Computed values

Pt2Mn3Re3 in P-6m2; PET-OMat-S (machine-learned potential); formation energy -0.14 eV/atom
SnTiSr2O6 in P4mm; r2SCAN (remark: doubtful: it includes the strain energy of another functional's geometry); formation energy -2.98 eV/atom
TaCrC2 in P4/mmm; r²SCAN+rVV10; formation energy -0.37 eV/atom
wurtzite GaSb in P63mc; PET-OMat-S (machine-learned potential); formation energy -0.14 eV/atom [observed: GaSb (F-43m): formation enthalpy -41.9 kJ/mol]
NiTi3Si4 in Pm; AM05; formation energy -0.67 eV/atom
InSb5Al2N8 in I-4m2; LDA (remark: doubtful: it includes the strain energy of another functional's geometry); formation energy 0.18 eV/atom
ZrMoSe5 in I4mm; SCAN (remark: doubtful: it includes the strain energy of another functional's geometry); formation energy -0.30 eV/atom
Au2P3 in C2/m; SevenNet-0 (machine-learned potential); formation energy -0.15 eV/atom [observed: formation enthalpy -23.3 kcal/mol (298 K)]
AlIn6P2As5 in Cm; PET-OMat-S (machine-learned potential); formation energy -0.26 eV/atom
Cu2InGaO4 in P2/m; PBE; formation energy -1.16 eV/atom
ordered NiGe0.25Si0.75 in R3; PBEsol; formation energy -0.41 eV/atom
SnZrPb2O6 in R3m; SevenNet-l3i5 (machine-learned potential); formation energy -1.92 eV/atom
NiRuGeSi in Pm; MACE-MPA-0 (machine-learned potential); formation energy -0.42 eV/atom
HfSi2C3 in P63mc; SevenNet-0 (machine-learned potential); formation energy -0.19 eV/atom
Sn3Cd3Cu2O8 in P4mm; MACE-MPA-0 (machine-learned potential) (remark: doubtful: it includes the strain energy of another functional's geometry); formation energy -0.94 eV/atom
Ga4Mn in Im-3m; PBEsol; formation energy -0.21 eV/atom